First-principles data

Pb8S2Se5Te [Pm] by DFT (LDA) (remark: doubtful: it includes the strain energy of another functional's geometry) → ΔH$_f$ -0.5 eV/atom
C1 In1 Nb1 Sc1 [P$\bar{6}$m2, hexagonal] by PET-OMat-S (machine-learned potential) → ΔH$_f$ -0.6 eV/atom
Ag1 Fe1 H4 [Cmmm, orthorhombic] by PET-OMat-S (machine-learned potential) (remark: doubtful: it includes the strain energy of another functional's geometry) → ΔH$_f$ 0.3 eV/atom
Au1 Pt7 [Fm$\bar{3}$m, cubic] by DFT-PBE → ΔH$_f$ 0.0 eV/atom
Au3 K1 S2 [C2/m, monoclinic] by DFT-PBE → ΔH$_f$ -0.3 eV/atom
rhenium ditelluride [R3m, rhombohedral] by rev-vdW-DF2 → ΔH$_f$ 0.2 eV/atom
tungsten trisulfide [P6/mmm, hexagonal] by SevenNet-l3i5 (machine-learned potential) (remark: doubtful: it includes the strain energy of another functional's geometry) → ΔH$_f$ 0.0 eV/atom
Ge1 Ni1 Pd1 Si1 [Pmn2$_1$, orthorhombic] by DFT-PBEsol → ΔH$_f$ -0.5 eV/atom
Cl1 N1 Rb4 [C2/m, monoclinic] by DFT (LDA) (remark: doubtful: it relaxed to a cell whose proportions differ from the given one's by over 8%) → ΔH$_f$ -0.4 eV/atom
magnesium metastannate [C2/m, monoclinic] by rSCAN (remark: doubtful: it includes the strain energy of another functional's geometry) → ΔH$_f$ -2.3 eV/atom
In1 Ni3 [Pm$\bar{3}$m, cubic] by rSCAN → ΔH$_f$ 0.0 eV/atom [measured: In1 Ni3 (P63/mmc): formation enthalpy -46.93 kJ/mol (298.15 K, experimental value quoted from Schmid)]
Al3 O6 Ti1 [R3, rhombohedral] by PW91 (remark: doubtful: it includes the strain energy of another functional's geometry) → ΔH$_f$ -2.9 eV/atom
In2AlGaS6 [Cm] by DFT-PBEsol (remark: doubtful: it includes the strain energy of another functional's geometry) → ΔH$_f$ -0.7 eV/atom
Hf1 O6 Si1 Zr1 [P3m1, trigonal] by DFT-PBEsol → ΔH$_f$ -2.9 eV/atom
Co3 Cu4 Pt1 [P3m1, trigonal] by DFT-PBEsol → ΔH$_f$ 0.1 eV/atom
Cd1 S2 Sn1 [P4/mmm, tetragonal] by DFT (LDA) → ΔH$_f$ -0.7 eV/atom